DFT results

CrAg7 (space group I4/mmm) by GGA-PBEsol (remark: not the ground state) => maximum local spin moment 3.755 μB
C$_{14}$H$_8$Fe$_2$N$_6$O$_4$S$_4$ (space group P$\bar{1}$), at p = 8 GPa by LDA+U => maximum local spin moment 2.991 μB
CuCr4AlSe8 (space group F-43m), -2% uniaxial strain along [110] by DFT-LDA => maximum local spin moment 3.249 μB
MnZnGa4O8 (space group F-43m), +2% biaxial strain in the (111) plane, other dimensions held by r²SCAN => maximum local spin moment 4.482 μB, strain-induced change in total energy 11.18 meV/atom, mean in-plane stress σ$_∥$ (positive = tensile) 8.347 GPa
CaSb$_2$RuO$_6$ (space group R3), uniaxially strained by -3% along [0001] by HSE => maximum local spin moment 1.337 μB
RbCrSe$_2$ (space group C2/c) by r²SCAN => maximum local spin moment 2.704 μB
DyAgCu$_4$ (space group F$\bar{4}$3m), (111) in-plane biaxial strain of +1% by GGA-PBEsol => maximum local spin moment 4.762 μB, mean in-plane stress σ$_∥$ (positive = tensile) 1.697 GPa
CsRb$_2$IrO$_4$ (space group I$\bar{4}$m2) by SCAN+rVV10 => maximum local spin moment 0.945 μB
Ba$_3$Ce$_4$O$_9$ (space group R3) by HSE => maximum local spin moment 0.957 μB
La$_3$FeO$_6$ (space group Cmc2$_1$), FM state by GGA-PBEsol => maximum local spin moment 3.740 μB
MnTeO$_3$ (space group P2$_1$/c) by GGA-PBEsol (remark: not the ground state) => maximum local spin moment 4.346 μB
NaMnO$_2$ (space group P$\bar{1}$) by PBEsol+SOC => maximum local spin moment 3.460 μB, max. abs. orbital moment on a single atom 0.014 μB; vs experiment: ordered moment 2.92 μB (for Mn, neutron powder diffraction)
BaMn$_2$F$_6$ (space group P$\bar{3}$1m) by GGA-PBEsol => maximum local spin moment 4.549 μB
KFeSe$_2$ (space group C2/c), (001) in-plane biaxial strain of -0.75% by GGA-PBEsol => maximum local spin moment 2.683 μB, strain-induced change in total energy 0.434 meV/atom, mean in-plane stress σ$_∥$ (positive = tensile) -0.302 GPa; vs experiment: unstrained KFeSe2 (C2/c): ordered moment 3 μB (for Fe, moment perpendicular to chain)
V2SSe3 (space group Pmn21) by HSE => maximum local spin moment 1.447 μB
NiCN2 (space group P63/mmc), on the lattice of PbCN2 by mBEEF => maximum local spin moment 1.590 μB